Computed values

r2SCAN gives monoclinic Ca2Pt2In [No. 15] a lattice constant a of 10.11 Å, a lattice constant b of 5.685 Å, a lattice constant c of 8.145 Å, a density of 8.585 g/cm³, a mean distance to the nearest neighbour of 2.803 Å and a β of the conventional cell of 104.6 °. Experiment gives it a = 10.043, b = 5.689, c = 8.131 Å (X-ray powder and single-crystal diffraction, on the paper's own axes).